Computed values

rVV10 gives monoclinic C4H4N8 in P21/c (under an applied pressure of 6 GPa) an atomic volume of 8.4 Å³ per atom. When C4H4N8 (P21/c) at ambient pressure is measured, the volume is 10.39 Å³/atom (93 K, diffraction).